Calculated properties

Task: estimate the PBE+D3(BJ) result for Bi4Se3Te3 in Pm (+1% biaxial strain in the (001) plane).
Answer: volume 30.8 Å³ per atom

Task: estimate the DFT-PBEsol result for the scandium aluminum oxide ScAlO3 in I4/mcm (at a pressure of 8 GPa).
Answer: volume 9.0 Å³ per atom
As measured, ScAlO3 (Pnma) at ambient pressure has a volume of 9.30 Å³/atom (diffraction).

Q: What does DFT-PBEsol give for face-centered cubic Pb?
A: The volume is 29.8 Å³ per atom.
In the lab, it shows a volume of 30.33 Å³/atom (diffraction).

Q: What does DFT-PBE give for Sn2GeSi3N8 in Pm (-1.2% uniaxial strain along [001])?
A: The volume is 12.9 Å³ per atom.

Q: What does DFT-PBEsol give for Al8NAs4Sb3 in P3m1?
A: The volume is 23.5 Å³ per atom.

Task: estimate the DFT-PBEsol result for the iron boride FeB in Pnma (+0.5% axial strain in the [001] direction).
Answer: volume 7.7 Å³ per atom
Measurements on unstrained FeB (Pnma) find a volume of 8.23 Å³/atom (300 K, diffraction).

Task: estimate the DFT-PBEsol result for intermetallic KPb2 in Fd-3m.
Answer: volume 35.1 Å³ per atom
Experimentally, KPb2 (P63/mmc) has a volume of 34.44 Å³/atom (diffraction).

Task: estimate the DFT-PBEsol result for LuNi2B2C in I4/mmm.
Answer: volume 10.3 Å³ per atom

Task: estimate the rigid-ion Morse (force field) result for the aluminum scandium oxide AlSc3O6 in R3 (+3% axial strain in the [0001] direction).
Answer: volume 11.0 Å³ per atom

Task: estimate the PET-OMat-S (machine-learned potential) result for the scandium phosphide ScP in Fm-3m.
Answer: volume 18.8 Å³ per atom
Experimentally, it has a volume of 18.74 Å³/atom (diffraction).

Task: estimate the AM05 result for the tin oxide SnO2 in P6_222.
Answer: volume 22.8 Å³ per atom
Measurements on SnO2 (P42/mnm) find a volume of 11.92 Å³/atom (diffraction).

Q: What does rev-vdW-DF2 give for CdI2-type SnSe2?
A: The volume is 27.0 Å³ per atom.
When it is measured, the volume is 25.74 Å³/atom (diffraction).

Q: What does DFT (LDA) give for the zirconium titanium oxide ZrTi3O8 in C2/m (at a pressure of 3 GPa)?
A: The volume is 10.5 Å³ per atom.

Task: estimate the r2SCAN+D3(BJ) result for the aluminum nitride AlN (-1.6% biaxial strain parallel to (10-10)).
Answer: volume 10.1 Å³ per atom
Experimentally, unstrained AlN (P63mc) has a volume of 10.43 Å³/atom (diffraction).

Q: What does PBE+U give for the barium strontium titanium oxide Ba2SrTi3O9 in Cm (+0.5% biaxial strain parallel to (001)) (remark: doubtful)?
A: The volume is 13.0 Å³ per atom.

Task: estimate the r2SCAN+D3(BJ) result for SiSnO4 in Cmmm.
Answer: volume 9.8 Å³ per atom

Task: estimate the DFT (LDA) result for HgSiN2 in I-42d (at a pressure of 2.5 GPa).
Answer: volume 11.6 Å³ per atom

Task: estimate the DFT-PBEsol result for delta-NbNi3 (-1.2% biaxial strain parallel to (010)).
Answer: volume 11.7 Å³ per atom
In experiments on unstrained NbNi3 (Pmmn), the volume is 12.44 Å³/atom (diffraction).

Q: What does PET-OMat-S (machine-learned potential) give for Hf3ZrC2N2 in C2/m (+1.2% biaxial strain parallel to (001))?
A: The volume is 12.5 Å³ per atom.

Q: What does DFT-PBEsol give for MnVAs2Br2 in Pm?
A: The volume is 20.1 Å³ per atom.

Q: What does PBE+D3(BJ) give for W2SSe3 in Pmn2_1 (-1.5% biaxial strain parallel to (001))?
A: The volume is 18.8 Å³ per atom.

Task: estimate the DFT-r2SCAN result for the copper aluminum gallium oxide Cu2AlGaO4 in P-3m1.
Answer: volume 10.4 Å³ per atom

Q: What does DFT-PBE give for Mn2NiSn in Ama2?
A: The volume is 13.9 Å³ per atom.

Task: estimate the PET-OMat-S (machine-learned potential) result for Mn6GaAgN2 in Fm-3m.
Answer: volume 12.2 Å³ per atom

Q: What does DFT-PBEsol give for chalcopyrite CuInSe2 in I-42d?
A: The volume is 24.1 Å³ per atom.
Experiment gives CuInSe2 (I-42d) a volume of 24.26 Å³/atom (diffraction).

Task: estimate the PBE+D3(BJ) result for SnSiGe2 in P-4m2 (-1% axial strain in the [100] direction).
Answer: volume 24.8 Å³ per atom

Task: estimate the r2SCAN+rVV10 result for PtN6H12O4 in C2/m (remark: doubtful: the cells may be in different spin or electronic states, so their differences needn't come from the stated change).
Answer: volume 7.0 Å³ per atom

Q: What does DFT-r2SCAN give for defect chalcopyrite CdGa2Se4 in I-4?
A: The volume is 26.1 Å³ per atom.
Measurements on it find a volume of 25.28 Å³/atom (diffraction).

Q: What does PBE+D3(BJ) give for 4Hb-TaSe2 (-3.6% biaxial strain parallel to (0001))?
A: The volume is 19.6 Å³ per atom.
Experiment gives unstrained TaSe2 (P63/mmc) a volume of 21.67 Å³/atom (diffraction).

Task: estimate the DFT-r2SCAN result for cubic PbTiO3.
Answer: volume 12.2 Å³ per atom
In experiments on PbTiO3 (P4mm), the volume is 12.67 Å³/atom (158 K, diffraction).

Task: estimate the PET-OMat-S+D3(BJ) (machine-learned potential) result for the barium zirconium lead oxide Ba2ZrPbO6 in P4/mmm.
Answer: volume 15.5 Å³ per atom

Q: What does PET-OMAD-S (machine-learned potential) give for CuPt-ordered In2SbAs in R3m?
A: The volume is 31.4 Å³ per atom.